First-principles data

compound	symmetry	method	atomic volume [Å3/atom]	measured
Sc6Ge2BiTe3	C2/m	r2SCAN meta-GGA	24	-
Rb2LiCoO4	Fddd	r2SCAN+U	17	-
Sr2NiZn3	Pmm2	r2SCAN meta-GGA	24	-
MnRuZn2	I4/mmm	r2SCAN meta-GGA	14	-
KTlZnBr4	P21/m	r2SCAN+rVV10	32	-
BaCa14Y	Amm2	r2SCAN meta-GGA	44	-
Y8PtGe3Te4	R-3m	r2SCAN+rVV10	27	-
Nb3Ru5B2	P4/mbm	r2SCAN meta-GGA	13	-
Zn3Al2Se6	R3	r2SCAN meta-GGA	24	-
YRh2GaSi	P4/nmm	r2SCAN meta-GGA	17	-
Cs4Mn2PdF12	I41/amd	r2SCAN+U	19	volume = 18.65 Å³/atom (diffraction)
C4H2CuN2O2	C2/c	r2SCAN+rVV10	10	volume = 10.93 Å³/atom (293 K, diffraction)
GdNi2O4	Fd-3m	r2SCAN+U	12	-
Zr2TaMn	P4mm	r2SCAN meta-GGA	18	-
YRhCu2	I4/mmm	r2SCAN meta-GGA	16	-
C12H8Ag2N4	C2/c	r2SCAN+rVV10	10	-
RbK2Tl3Cl6	C2/m	r2SCAN+rVV10	32	-
EuRhTeO6	P-31c	r2SCAN meta-GGA	13	-
AgAu2Bi	P4/mmm	r2SCAN meta-GGA	20	-
Li2CuSiS4	Pmn21	r2SCAN meta-GGA	19	-
Tl3Ce2PuS6	C2/m	r2SCAN+rVV10	28	-
Ti4VIn3	P4/mmm	r2SCAN meta-GGA	18	-
Na2SnTeS4	I-4	r2SCAN+rVV10	24	-
Pt4CuSn	C2/m	r2SCAN meta-GGA	16	-